Computed values

Compound	Space group	Case	lab value	Method	Result
CdZnSSe	R3m	-	Cd0.5Zn0.5S0.5Se0.5 (wurtzite, P63mc): band gap 2.45 eV (film, 300 K, optical transmission)	HSE06@PBE	calculated electronic band gap 2.13 eV
ordered Sn0.5Ge0.5O2	Pnc2, no. 30	+3% biaxial strain in the (001) plane	-	r²SCAN	a 5.157 angstrom; cell length b 4.694 angstrom; lattice parameter c 5.404 angstrom; density ρ 6.482 g/cm^3; average nearest-neighbor distance ⟨d_NN⟩ 1.928 angstrom; d_min(O–first shell) 1.897 angstrom